First-principles data

- K₂TaSbO₆ in P4/mmm, #123: MACE-MPA-0 (machine-learned potential) (remark: without LO-TO splitting) top optical phonon 771 cm-1
- ZB GaAs, -3% biaxial strain in the (001) plane, other dimensions held: DFT (LDA) (remark: without LO-TO splitting) top optical phonon 291 cm-1; vs measured: unstrained GaAs (F-43m): highest zone-centre phonon 269 cm⁻¹ (far-infrared ellipsometry)